DFT results

Compound	Symmetry	Case	Theory	Remark	Result	expt.
Pb₅S₂Br₆	C2/m, No. 12	-	DFT-HSE06	-	theoretical band gap 2.4 eV	-
6H-SrIrO3	C2/c	-	DFT-r2SCAN	-	elongation of the Wulff shape 1.26; flatness of the Wulff polyhedron 1.053; area fraction of the dominant facet family in the Wulff shape 18 %; area-averaged γ of the equilibrium crystal shape (ECS) 1.14 J m⁻²; formation energy of a 5 nm nanoparticle -1.695 eV atom⁻¹; degree of sphericity of the equilibrium crystal habit 0.95	-
In₇Pt₄La₃	C2/m, No. 12	-	r2SCAN+rVV10	-	modulus of volume elasticity 98 GPa; modulus of elasticity in shear 30 GPa; Young modulus 82 GPa	-
V₂PtS₇	C2/m, No. 12	-	r2SCAN+D4	-	total magnetic moment per atom 0.0 μB per atom	-
ordered ZnTe₀.₈Se₀.₂	P3m1, No. 156	Ag substitutional on Zn (Ag_Zn)	the study of a defect (r2SCAN+rVV10, against HSE06's band edges, with one trapped carrier's self-interaction removed)	-	formation energy of the defect with the Fermi level at mid-gap, under growth conditions that favour it 0.28 eV	-
BiYCaSe₄	Pnma, No. 62	-	DFT-HSE06	-	total magnetic moment per atom 0.0 μB per atom	-
BiGd₂O₂	I4/mmm, No. 139	-	DFT-r2SCAN	-	total magnetic moment per atom 0.0 μB per atom	-
GeSeS	P2₁/c, No. 14	-	DFT-r2SCAN	-	modulus of elasticity in shear 7 GPa; Young modulus 18 GPa	-
In₂Y₆O	P3̄m1, No. 164	-	DFT-r2SCAN	-	ΔH_f -1.0 eV atom⁻¹	-
anti-Ruddlesden-Popper Sr₄Sb₂O	-	-	DFT-r2SCAN	-	modulus of elasticity in shear 31 GPa; Young modulus 75 GPa	-
1T-RhTe2	P-3m1	-	r2SCAN+D4	-	volume 24 Å3/atom	RhTe2 (Pa-3): volume = 22.27 Å³/atom (diffraction)
Ru₂TaTi(110) surface	Fm3̄m, No. 225	-	DFT-r2SCAN	on (110), O next to Ti, H to Ru and Ti	H₂O dissociation barrier relative to the adsorbed molecule at the r2SCAN level 0.32 eV; r2SCAN transition-state energy for H₂O dissociation -0.671 eV	-
ordered Sn₀.₈₇₅Ge₀.₁₂₅O₂	Immm, No. 71	-	DFT-r2SCAN	-	modulus of elasticity in shear 101 GPa; Young modulus 261 GPa	-
PdNiAs	P6̄2m, No. 189	-	DFT-r2SCAN	-	bulk modulus K 166 GPa	-
EuPd2Si2	I4/mmm	-	DFT-PBEsol	-	energy to promote an f electron to empty band states (Hubbard-I limit) 6.6 eV	-
Al₃Hf₄C₆	P6₃/mmc, No. 194	-	DFT-r2SCAN	-	volume 12 Å3/atom	-